Q: What does PBEsol give for FrRbAg2Te2 (P-3m1)?
A: The compression modulus is 27 GPa.

In the lab, unstrained TiCu (P4/nmm) shows a volume of 14.22 Å³/atom (diffraction).
Q: What does PBEsol give for γ-TiCu (-1.2% biaxial strain parallel to (100))?
A: The mean atomic volume is 13.7 Å^3/atom.

Task: estimate the HSE06 result for Li$_{2}$NaZnF$_{6}$ (No. 87) (remark: doubtful: the average over energy may be far from the value at the Fermi level itself, and can even change the other way).
Answer: DOS within ~0.2 eV of E$_{F}$ 0.495 states/eV per atom

Task: estimate the r2SCAN result for SrZnInAl2 (Imm2) (on the lattice of SrZnInGa2).
Answer: electron-phonon coupling strength λ 0.252 and conduction-electron mean free path at 300 K 17.32 nm

Task: estimate the MACE-MPA-0 (machine-learned potential) result for Ti$_{2}$Bi$_{5}$S$_{12}$ (No. 12).
Answer: mean atomic volume 24.6 Å^3/atom

Task: estimate the r2SCAN result for TiVPd$_{2}$Si$_{4}$ (No. 123) (remark: doubtful: the cells may be in different spin or electronic states, so their differences needn't come from the stated change).
Answer: DOS within ~0.2 eV of E$_{F}$ 0.599 states/eV per atom

Q: What does PBEsol give for RbAu$_{3}$Te$_{2}$ (No. 164)?
A: The θ$_{D}$ from the mean sound velocity is 93.96 K.

Task: estimate the r2SCAN result for Zn2Mg3Te5 (I-4m2).
Answer: lowest optical phonon frequency at Γ (imaginary shown as negative) 35.23 cm^-1

Q: What does HSE06 give for Ga$_{2}$MoWO$_{8}$F$_{2}$ (No. 115)?
A: The formation energy from the elements is -2.12 eV atom⁻¹.

Task: estimate the CAM-B3LYP result for AgHg$_{2}$GaSe$_{4}$ (No. 121).
Answer: mean atomic volume 27.5 Å^3/atom

Q: What does HSE06 give for TaRu$_{5}$Si$_{4}$ (No. 123) (+0.75% biaxial strain parallel to (110)) (remark: doubtful)?
A: The strain energy is 1.325 meV/atom.

In experiments on Ca3NBi (Pm-3m), the volume is 23.36 Å³/atom (diffraction).
Task: estimate the PBEsol+D3 result for antiperovskite Ca3NBi (Pm-3m).
Answer: mean atomic volume 22.3 Å^3/atom

Task: estimate the r²SCAN+D4 result for CsRbK$_{2}$ZnSb$_{2}$ (No. 160).
Answer: hole effective mass m$_{h}$* harmonically averaged over directions 1.475 m0

Q: What does PBEsol+D3(BJ) give for LaCuO$_{2}$ (No. 194) (+0.5% biaxial strain parallel to (0001))?
A: The calculated smallest valence-to-conduction band gap at the same k-point is 2.389 eV.

Q: What does PET-MAD-S 1.6 (machine-learned potential) give for In$_{5}$N$_{2}$P$_{2}$As (No. 160) (+2.4% biaxial strain parallel to (0001))?
A: The mean atomic volume is 22.5 Å^3/atom.

Measurements on HfS2 (1T, CdI2-type, P-3m1) at ambient pressure find a band gap of 1.99 eV (300 K, optical absorption).
Q: What does PBEsol give for 1T-HfS$_{2}$ (at 2 GPa)?
A: The calculated band gap is 0.75 eV.